Computed values

When cotunnite strontium fluoride is calculated with GGA-PBE, the static ε$_r$ is 11.3. As measured, SrF2 (fluorite, Fm-3m) has a static permittivity of 6.5 (298 K). When rhombohedral SbI3 (space group R-3) (+2% biaxial strain in the (0001) plane) is calculated with PBE+D3(BJ), the static ε$_r$ is 16.6. In experiments on unstrained SbI3 (R-3), the static permittivity is 9.1 (at 375 MHz). When 4H-ZnS (space group P63mc) (-1.6% biaxial strain in the (0001) plane) is calculated with GGA-PBE, the static ε$_r$ is 9.1. Measurements on unstrained ZnS (phase not stated) find a static permittivity of 8.7 (polycrystal, static (0 Hz)). We ran GGA-PBE on O6 Pb2 Sn1 Ti1 (space group #25) and found that its static ε$_r$ is 44.9. Measurements on O6 Pb2 Sn1 Ti1 (alloy, P4mm) find a static permittivity of 941 (298 K, capacitance bridge). We ran r2SCAN meta-GGA on ordered Sc$_{0.5}$In$_{0.5}$N (space group #166) and found that its static ε$_r$ is 40.1. We ran GGA-PBEsol on gamma-triphosphorus pentanitride (at 4 GPa) and found that its static ε$_r$ is 10.5. When P3N5 (amorphous) is measured, the static permittivity is 4.4 (film, 298 K, plasma-deposited, independent of frequency). We ran GGA-PBEsol on Al5 As3 Ga1 P3 (space group #156) (+2% biaxial strain in the (0001) plane) (remark: doubtful) and found that its static ε$_r$ is 11.8. We ran GGA-PBE on cubic diamond (carbon) (at 2 GPa) and found that its static ε$_r$ is 5.8. Measurements on C (diamond, Fd-3m) at ambient pressure find a static permittivity of 5.6 (at MHz). When Al3 As2 P1 (space group #44) is calculated with GGA-PBE, the static ε$_r$ is 11.2. When HfZrO4 (space group P-4m2) (+3.6% shear strain between [001] and [110]) is calculated with GGA-PBEsol (remark: doubtful), the static ε$_r$ is 48.8. As measured, Hf0.5Zr0.5O2 (alloy, mixed orthorhombic/tetragonal) has a static permittivity of 61 (298 K, 10 nm ALD film, oxygen-deficient (0.1 s ozone dose), 1 kHz, zero bias, small-signal capacitance). We ran r2SCAN meta-GGA on rock-salt magnesium selenide and found that its static ε$_r$ is 17.1. We ran PBE+D3(BJ) on CdI2-type magnesium bromide and found that its static ε$_r$ is 6.2. When Na2MgSe2 (space group Ibam) (-2.4% uniaxial strain along [001]) is calculated with GGA-PBEsol, the static ε$_r$ is 12.9. We ran r2SCAN meta-GGA on SnS2 (space group Fd-3m) (+2% uniaxial strain along [110]) and found that its static ε$_r$ is 12.7. Experiment gives unstrained SnS2 (P-3m1) a static permittivity of 17.8 (in the basal plane). When ZrO$_2$ (zirconium dioxide) (space group #137) is calculated with DFT-LDA (remark: doubtful), the static ε$_r$ is 39.2. Measurements on it find a static permittivity of 26 (tetragonal, ceramic, 298 K, at 100 kHz). When As1 Bi1 F12 Li2 (space group #2) is calculated with GGA-PBE, the static ε$_r$ is 7.2.